DFT results

With PBEsol, we obtain for KLaSiS4 in P21/m (-1.2% biaxial strain in the (001) plane) a volume of 24.7 Å³ per atom.
With PBE+D3(BJ), we obtain for GaS in R-3m a volume of 21.6 Å³ per atom. Measurements on GaS (P63/mmc) find a volume of 21.57 Å³/atom (diffraction).
With GFN1-xTB (tight binding), we obtain for Ru3IrO8 in C2/m (-1.5% biaxial strain parallel to (001)) a volume of 10.7 Å³ per atom.
With PBE, we obtain for VNbO4 in Cmmm (-0.5% biaxial strain parallel to (100)) a volume of 11.1 Å³ per atom.
With PBEsol, we obtain for Y2Ni3AsCl in R3m a volume of 17.0 Å³ per atom.
Calculations on PbSiSb2 in R3m with rVV10 yield a volume of 36.3 Å³ per atom.
With PBE, we obtain for hexagonal lutetium disilicide (+0.5% biaxial strain parallel to (0001)) a volume of 18.4 Å³ per atom. Experiment gives unstrained LuSi2 (P6/mmm) a volume of 16.44 Å³/atom (diffraction).
Calculations on hcp niobium in P63/mmc with PBEsol yield a volume of 18.0 Å³ per atom. Measurements on Nb (Im-3m) find a volume of 18.07 Å³/atom (diffraction).
Calculations on Eu2Os3Ga10 in P4/mbm with PBE+U yield a volume of 17.8 Å³ per atom.
Calculations on InGaAl2Sb4 in P1 (P1 site ordering, fraction of unlike pairs = 58%) with PET-OMat-S (machine-learned potential) yield a volume of 31.6 Å³ per atom.
With PBE, we obtain for YInN2 in P4/mmm (+2% strain applied along the [110] axis) a volume of 14.1 Å³ per atom.
With PET-MAD-S 1.6 (machine-learned potential), we obtain for NaAu2 in Fd-3m a volume of 20.3 Å³ per atom. In the lab, it shows a volume of 20.16 Å³/atom (diffraction).
Calculations on RuCo5 in C2/m (-2% biaxial strain parallel to (100)) with PBEsol yield a volume of 10.6 Å³ per atom.
With PET-OMat-S (machine-learned potential), we obtain for ScInN2 in Pm (-3% uniaxial strain along [100]) a volume of 12.1 Å³ per atom.
Calculations on Gd2OsSi3 in P63/mmc with PBE+U yield a volume of 19.7 Å³ per atom.
Calculations on HfNb3Si4 in Pm (-1.2% uniaxial strain along [100]) with PBE yield a volume of 15.9 Å³ per atom.